Simulation summary

Cu1 W1 (R3̄m), -1.5% (0001) biaxial strain by DFT-PBEsol => cell parameter a 2.637 Å, unit-cell edge length c 13.57 Å, density 15.08 g cm⁻³, mean NN distance 2.637 Å, d_min(Cu–first shell) 2.637 Å, maximum first-shell Cu–neighbour separation r_max 2.726 Å
TaRu2Ag (Fm-3m), at 20 GPa by LDA+SOC => electronic density of states near the Fermi level (within about 0.2 eV) 1.159 states/eV per atom, avg. Fermi velocity v_F 3.384 10⁵ m/s
Ag1 Ru1 Ti1 W1 (P4mm) by DFT-PBE (remark: without LO-TO splitting) => top zone-centre optical mode 250 cm⁻¹
B20 cobalt monosilicide (P2₁3) by AM05 => lowest q = 0 optical phonon frequency ν_opt (minus sign if imaginary) 212.0 cm⁻¹
ScGe2NbO8 (I-4), +1% uniaxial strain along [001] by DFT-PBEsol => cell parameter a 4.783 Å, unit-cell edge length c 10.52 Å, density 5.677 g cm⁻³, mean NN distance 1.830 Å, d_min(Nb–first shell) 2.018 Å, maximum first-shell Nb–neighbour separation r_max 2.214 Å
zinc-blende GaAs (F-43m), -2% biaxial strain in the (110) plane by DFT-PBEsol => cell volume per atom 22 Å³ per atom; vs lab value: unstrained GaAs (F-43m): volume 22.59 Å³/atom (diffraction)
Al6 As2 P1 Sb3 (P3m1), +1.5% (0001) biaxial strain by PET-OMat-S (machine-learned potential) => cell volume per atom 27 Å³ per atom
TaVO5 (I4mm) by DFT-PBEsol => ΔE_f -2.4 eV/atom
AlB2-type LuB2 (P6/mmm), -1% biaxial strain in the (0001) plane by DFT-r2SCAN => computed band gap 0.0 eV
As1 Br1 W1 (P3m1) by DFT-PBEsol (remark: doubtful: it includes the strain energy of another functional's geometry) => relative energy vs. P63mc ordering 134.5 meV atom⁻¹
Au1 Cs3 Te1 (P6₃/mmc), pressurized to 2 GPa by DFT-PBEsol => dilatation ΔV/V -19.09 %
Cs2TaNbS6 (Fm-3m) by PET-MAD-S 1.6+D3(BJ) (machine-learned potential) => lowest q = 0 optical phonon frequency ν_opt (minus sign if imaginary) -95.46 cm⁻¹
Ag5 Bi2 Cu1 (Pmm2), with the lattice vectors of Ag₅CuSn₂ by PW91 => electronic density of states near the Fermi level (within about 0.2 eV) 0.271 states/eV per atom
Ge1 Si9 Sn6 (R3m), -1.5% uniaxial deformation along [112̄0], cell otherwise fixed by DFT-PBE => mean NN distance 2.468 Å, d_min(Si–first shell) 2.356 Å, maximum first-shell Si–neighbour separation r_max 2.579 Å
C2 Ge1 Mo1 (P3m1), +4.5% uniaxial deformation along [0001], cell otherwise fixed by DFT-PBEsol => electronic density of states near the Fermi level (within about 0.2 eV) 0.442 states/eV per atom, strain energy 30.06 meV atom⁻¹, σ (uniaxial, tension positive) 16.71 GPa
S1 Se1 Sn1, isolated sheet, uniaxial strain of +2.25% in the sheet plane, transverse to the shortest primitive vector, no Poisson relaxation by rev-vdW-DF2 => electron affinity 5.7 eV
S1 Se1 V1, isolated sheet by MS2 => magnetic moment 0.3 μB/atom
CsNiCl3-type cesium cadmium bromide by DFT-PBE => computed direct band gap 2.963 eV; vs lab value: optical gap 4.1 eV (experimental value quoted from earlier work)
C14 TiZn₂, +1.5% (0001) biaxial strain by DFT-PBEsol => cell volume per atom 15 Å³ per atom; vs lab value: unstrained TiZn2 (P63/mmc): volume 15.19 Å³/atom (diffraction)
La3Ti2AlO9 (P4/mmm), at 16 GPa by PET-OMat-S (machine-learned potential) => cell volume per atom 11 Å³ per atom
Mo1 S4 W1 (P6̄m2), +2.25% (0001) biaxial strain by optB88-vdW (remark: without LO-TO splitting) => top zone-centre optical mode 440 cm⁻¹
palladium thiophosphate (P3̄m1), uniaxially strained by +1.5% along [11̄00] by PET-MAD-S 1.6+D3(BJ) (machine-learned potential) => cell volume per atom 23 Å³ per atom; vs lab value: unstrained Pd3P2S8 (P-3m1): volume 22.54 Å³/atom (diffraction)
tetragonal platinum(II) sulfide, +0.5% (100) biaxial strain by GW (G0W0 from PBE) => computed band gap 1.1 eV; vs lab value: unstrained PtS (P42/mmc): optical gap 0.8 eV (300 K, direct)
Co3Fe (C2/m), +1.2% biaxial strain in the (001) plane by MEAM (force field) => strain energy 2.545 meV atom⁻¹, average in-plane stress (tensile positive) 2.987 GPa
cubic potassium niobate, uniaxially strained by +1.2% along [111] by HSE03 => computed direct band gap 3.043 eV
Bi5 Ga6 Sb1 (Pmm2) by DFT-PBEsol => ΔE_f 0.0 eV/atom
Al5 As6 In2 P1 (Cm) by PET-OMAD-S+D3(BJ) (machine-learned potential) => lowest q = 0 optical phonon frequency ν_opt (minus sign if imaginary) 38.94 cm⁻¹
C3 Ge1 Pb4 (P3m1) by MACE-MPA-0 (machine-learned potential) (remark: doubtful: it includes the strain energy of another functional's geometry) => ΔE_f 1.2 eV/atom
Ge1 Ni3 Pd1 Si1 (Pmma), pressurized to 1.5 GPa by revPBE => electronic density of states near the Fermi level (within about 0.4 eV) 0.581 states/eV per atom
Si4 Ti3 Zr1 (P2₁/m), uniaxially strained by +2.25% along [010] by DFT-PBE (remark: doubtful: the average over energy may be far from the value at the Fermi level itself, and can even change the other way) => electronic density of states near the Fermi level (within about 0.4 eV) 0.402 states/eV per atom
Li2 Mn1 O7 V2 (Cmcm) by DFT-r2SCAN => magnetic moment 0.0 μB/atom
K2NiF4-type potassium tetrafluoromanganate(II), uniaxially strained by -0.75% along [110] by DFT-PBEsol (remark: doubtful) => computed band gap 2.0 eV